| Compound | Symmetry | Theory | Remark | Result | measured |
|---|---|---|---|---|---|
| chalcopyrite CuGaS2 | - | vdW-DF3-opt2 | - | bulk modulus B0 81 GPa | bulk modulus 97 GPa |
| orthorhombic RuGa2 | #70 | PBE | - | cell parameter a 4.784 Å; b-axis length 8.270 Å; c-axis lattice parameter 8.758 Å | a = 8.19, c = 8.712 Å (orthorhombic TiSi2 type, ceramic, powder XRD, on the paper's own axes) |
| tetragonal scheelite BiVO4 | I41/a | r2SCAN | - | cell parameter a 5.123 Å; c-axis lattice parameter 11.625 Å | a = 5.147, c = 11.722 Å (tetragonal scheelite type) |
| rhombohedral Bi | #166 | r2SCAN0 | - | elastic stiffness c33 21.4 GPa; elastic stiffness c44 14.8 GPa; elastic stiffness c66 28.0 GPa | C33 37.9 GPa (290 K, ultrasonic pulse echo overlap), C44 11.2 GPa (trigonal, single crystal, 298 K, adiabatic), C66 19.41 GPa (290 K, ultrasonic pulse echo) |
| tetragonal BaMoO4 | - | LDA | - | elastic stiffness c33 90.7 GPa; elastic stiffness c44 29.4 GPa; elastic stiffness c66 40.8 GPa | - |
| monoclinic MnSiO3 | #14 | AM05 | - | Mn spin moment 3.99 μ_B | - |
| rutile FeF2 | - | HSEsol | - | formation energy per atom -2.56 eV atom⁻¹ | formation enthalpy -711.3 kJ/mol, or -2.457 eV/atom (298 K) |
| NaCl-type BaSe | - | BEEF-vdW | - | cell parameter a 6.702 Å | a = 6.6 Å |
| hcp Zn | P63/mmc | r2SCANh | the same as without the splitting, since it has no polar mode | highest Γ-point phonon frequency including LO-TO splitting 132 cm-1 | - |
| Mn2SiO4 olivine | - | rev-vdW-DF2 | - | calculated minimum vertical gap between the valence and conduction bands 1.34 eV | - |
| hexagonal Hg3AsS4Br | #186 | PBEsol | - | cell parameter a 7.440 Å; c-axis lattice parameter 9.290 Å | a = 7.43, c = 9.364 Å (hexagonal) |
| zinc-blende GaN | F-43m | r2SCAN0 | - | formation energy per atom -0.70 eV atom⁻¹ | GaN (P63mc): formation enthalpy -160 kJ/mol (298 K, thermochemical tables) |
| cubic CeB6 | #221 | revPBE | - | bulk modulus B0 163 GPa | bulk modulus 166 GPa (CaB6 type) |
| post-perovskite CaPtO3 | - | HSE06, corrected for spin-orbit coupling | - | formation energy per atom -1.63 eV atom⁻¹ | - |
| NiWO4 | P2/c | B3LYP | the highest of several in any direction | ωLO(Γ) 895 cm-1 | - |
| tetragonal WOCl4 | #79 | r2SCANh | - | highest Γ-point phonon frequency including LO-TO splitting 951 cm-1 | - |
| Ni3Sn-type LaAl3 | - | r2SCAN+D3 | - | V/N 22.0 A^3/atom | - |
| tetragonal Cs2PdSe8 | #142 | rev-vdW-DF2 | - | V/N 32.9 A^3/atom | - |
| antifluorite Be2B | #225 | PBE | - | elastic stiffness c33 263 GPa; elastic stiffness c44 135 GPa; elastic stiffness c66 135 GPa | - |
| GdPd | Cmcm | RPBE | - | V/N 24.1 A^3/atom | volume 22.41 Å³/atom (diffraction) |
| double perovskite Sr2CaWO6 | #14 | vdW-DF-cx | - | cell parameter a 5.741 Å; b-axis length 5.864 Å; c-axis lattice parameter 9.998 Å; crystallographic angle β 125.22 ° | a = 5.77, b = 5.854 Å (powder X-ray diffraction, on the paper's own axes) |
| θ-Fe4Al13 | C2/m | LAK | - | Fe spin moment 1.91 μ_B | - |
| cubic AuIn2 | #225 | PBE+D3 | - | longitudinal velocity of sound 2.99 km s⁻¹; vT 1.41 km s⁻¹; Debye temperature θD 164 K | Debye temperature 187 K (CaF2 type, calorimetric, from 1.4-4.2 K heat capacity, low-temperature calorimetry) |
| alpha-BiB3O6 | C2 | BLYP | it relaxed far from the starting structure; of the electrons alone, at long wavelengths | n 1.81; birefringence 0.185 | refractive index 1.917 (single crystal, at 1064 nm, greatest principal value, 298 K) |